BN, ultrathin sheet | DFT (r2SCAN) (remark: without LO-TO splitting) | highest optical phonon frequency at Γ 1363 cm-1
CuInO2 (space group P4mm), at a pressure of 12 GPa | DFT (PBE) | atomic volume 11.3 Å³/atom [lab value: CuInO2 (R-3m) at ambient pressure: volume = 13.60 Å³/atom (diffraction)]
Lu4RuAuAg2 (space group R-3m) | DFT (r2SCAN) (remark: doubtful: it includes the strain energy of another functional's geometry) | E_form -0.57 eV per atom
Cd5Al3 (space group Amm2), -1.5% biaxial strain in the (001) plane | DFT (PBEsol) | calculated band-gap energy 0.00 eV
NiTiF6 (space group Fm-3m) | PBE+U | modulus of rigidity (Hill average) 33.65 GPa | VRH Young's modulus 88.40 GPa | single-crystal elastic constant C11 193.0 GPa | single-crystal elastic constant C12 22.12 GPa | single-crystal elastic constant C44 15.91 GPa | largest single-site spin moment (m_max) 1.820 Bohr magnetons
HfGeSi2O8 (space group P3m1) | DFT (PBE) | electron band mass 0.64 m_e
Sr2RuGeO6 (space group I4/m) | DFT (PBEsol) | atomic volume 11.6 Å³/atom
ordered GeS1.5Se0.5 (space group P3m1) | PBE+D3(BJ) | atomic volume 20.0 Å³/atom
CaF2-type NiSi2, uniaxially strained by +2.4% along [001] | GFN1-xTB (tight binding) | atomic volume 15.0 Å³/atom [lab value: unstrained NiSi2 (Fm-3m): volume = 13.17 Å³/atom (diffraction)]
t-HfO2, (001) in-plane biaxial strain of -2% | GW (G₀W₀@PBE) | calculated band-gap energy 6.17 eV [lab value: unstrained HfO2 (monoclinic, P21/c): band gap = 5.7 eV]
Ba2BiNbO6 (space group Fm-3m) | DFT (PBE) (remark: without LO-TO splitting) | highest optical phonon frequency at Γ 747 cm-1
tetragonal RbH2PO4 | PBE+D3(BJ) (remark: doubtful: it includes the strain energy of another functional's geometry) | energy difference ΔE with respect to the P21/c phase -2.56 meV atom⁻¹
NiAs-type PtPb | WC (remark: doubtful) | Fermi velocity averaged over the Fermi surface 7.398 10⁵ m/s
TiTaWSi6 (space group P2), uniaxially strained by -1.5% along [001] | DFT (r2SCAN) | longest W–X distance (X = first-shell neighbor) 2.727 angstrom | average Poisson strain 0.222 %
BaGeZr2O6 (space group Pmm2) | DFT (PBEsol) (remark: doubtful) | orientationally averaged effective hole mass (harmonic average) 3.009 m_e
Fe3Co5 (space group Pm) | DFT (PBEsol) | density of states within about 0.2 eV of the Fermi energy 0.764 states/eV per atom | DOS spin polarization near EF -50.98 % | largest single-site spin moment (m_max) 2.594 Bohr magnetons